Computed values

Within r2SCAN+rVV10, BrK3Mo2O7 in P63/mmc is found to have a mass per unit volume of 3.53 g/cm³, a signed distance to the hull of all other phases (positive above) of 12 meV/atom and an atomization energy per atom of 5.00 eV/atom. BMnO3 in C2/c was studied in PET-OMat, quasi-harmonic to first order (on a structure that the potential relaxed and DFT didn't), where its direction-averaged linear CTE at room temperature (MLIP) equals 8.2 ×10⁻⁶ K⁻¹, its MLIP-predicted mean CLTE, 300 K to 1000 K equals 9.7 ×10⁻⁶ K⁻¹ and its average Grüneisen parameter at room temperature from a machine-learning potential equals 1.07. Within a learned potential, on a structure that the potential relaxed and DFT didn't, GeMgNi in P4122 is found to have a volume after relaxation with a machine-learning interatomic potential instead of DFT of 14.75 Å³ per atom, a MLIP formation energy (MLIP-relaxed structure, no DFT relaxation) of -0.297 eV/atom and a MLIP energy above competing phases (MLIP-relaxed structure, no DFT relaxation) of 78 meV/atom. As measured, GeMgNi (Pnma) has a volume of 15.25 Å³/atom (293 K, diffraction). Cl6CrCu2Na in R-3 was studied in DFT-PBE, where its largest local moment equals 2.74 μ_B, its spontaneous magnetization equals 0.15 T and its ferromagnetic stabilization energy relative to the lowest competing magnetic order equals 0.0 meV per magnetic atom. orthorhombic bismuth metasilicate in Cmc21 was studied in DFT (r2SCAN), where its mass loss as O2 in the first decomposition step equals 3.0 %. Within r2SCAN+U, Co6Li11O18 in P1 is found to have an average volume per atom of 8 Å³ per atom. Within r2SCANh, La4O4Se3 in Amm2 is found to have a theoretical band gap E_g of 2.4 eV. In experiments on it, the band gap is 1.9 eV (powder, diffuse reflectance). Within hybrid DFT (HSE06), NaCdI3 in Fmmm is found to have a total magnetic moment per atom of 0.0 μB/atom. O6OsSr2Zn double perovskite was studied in DFT (r2SCAN), where its total magnetic moment per atom equals 0.2 μB/atom. Within DFT-PBE, Be2Co3P in P-3m1 is found to have a formation enthalpy of -0.5 eV/atom. Ba2K2OTe2 in I4/mmm was studied in hybrid DFT (HSE06), where its theoretical band gap E_g equals 3.3 eV. Cl10N2S3Si5 in P1 was studied in r2SCAN+D4, where its total magnetic moment per atom equals 0.0 μB/atom. Within HSEsol, Br6CsGe2Rb in Fm-3m is found to have a formation enthalpy of -1.2 eV/atom. Within r2SCAN+U, K2MnO5V in Ima2 is found to have a theoretical band gap E_g of 0.2 eV. Within r2SCAN+rVV10, Nb3RbS6 in P-62m is found to have a largest local moment of 0.12 μ_B, a spontaneous magnetization of 0.03 T and a spin polarization ratio at the Fermi energy (absolute value) of 30 %. Within r2SCAN+U, As2Co2O7 in P1 is found to have a formation enthalpy of -1.2 eV/atom. Within r2SCAN+rVV10, BiIMnS2 in R3m is found to have a largest local moment of 4.40 μ_B, a spontaneous magnetization of 0.00 T and a ferromagnetic stabilization energy relative to the lowest competing magnetic order of -4 meV per magnetic atom. Within DFT (r2SCAN), Co6Ga2S2Se7 in F222 is found to have an average volume per atom of 21 Å³ per atom. Na2MnF4 in P4122 was studied in DFT (r2SCAN), where its formation enthalpy equals -2.9 eV/atom. Within hybrid DFT (HSE06), Br6PtSe2 in P-1 is found to have a theoretical E_g (direct) of 2.27 eV. CsS2V in Immm (no spin) was studied in r2SCAN+rVV10, where its average volume per atom equals 29 Å³ per atom. magnesium telluride in P42/mnm was studied in DFT (r2SCAN), where its mass per unit volume equals 3.58 g/cm³, its signed distance to the hull of all other phases (positive above) equals 33 meV/atom and its atomization energy per atom equals 3.02 eV/atom. As measured, MgTe (phase not stated) has a cohesive energy of 571 kJ/mol (heats of formation). As measured, MgTe (wurtzite, P63mc) has a density of 3.86 g/cm³ (calculated density). OZr8 in P-3m1 was studied in DFT (r2SCAN), where its mass per unit volume equals 6.50 g/cm³, its atomization energy per atom equals 6.04 eV/atom and its DOS at E_F equals 0.637 per eV per atom. Within r2SCAN+rVV10, CrO2F2 in Fdd2 is found to have a mass per unit volume of 2.58 g/cm³, a signed distance to the hull of all other phases (positive above) of 136 meV/atom and an atomization energy per atom of 4.24 eV/atom. CrO5P in P4/n was studied in r2SCAN+U+rVV10, where its average volume per atom equals 11 Å³ per atom. AuGdLa in I4mm was studied in DFT (r2SCAN), where its average volume per atom equals 29 Å³ per atom. Within DFT (r2SCAN), Mn6O12PdSr in Immm is found to have a largest local moment of 4.28 μ_B, a spontaneous magnetization of 1.20 T, a spin polarization ratio at the Fermi energy (absolute value) of 100 % and a ferromagnetic stabilization energy relative to the lowest competing magnetic order of 9 meV per magnetic atom. Within DFT (r2SCAN), Li3Mn2P3Rh in P4/nmm is found to have an average volume per atom of 16 Å³ per atom. Within DFT (r2SCAN), mercury(II) telluride in P2/c is found to have a mass per unit volume of 8.27 g/cm³, a signed distance to the hull of all other phases (positive above) of 54 meV/atom and an atomization energy per atom of 1.51 eV/atom. In experiments on HgTe (F-43m), the cohesive energy is 71.7 kcal/mol. In experiments on HgTe (coloradoite, F-43m), the density is 8.0855 g/cm³ (X-ray). AcFeMnO6Sr in P4/nmm was studied in r2SCAN+U, where its average volume per atom equals 12 Å³ per atom. Within DFT (r2SCAN), Cu2EuRbSe4 in P4mm (remark: the magnetic order is undecided) is found to have a total magnetic moment per atom of 0.8 μB/atom. Cu2Li5Sc in P4/mmm was studied in DFT-PBE, where its mass per unit volume equals 2.48 g/cm³, its signed distance to the hull of all other phases (positive above) equals 29 meV/atom, its atomization energy per atom equals 2.47 eV/atom and its DOS at E_F equals 0.54 per eV per atom.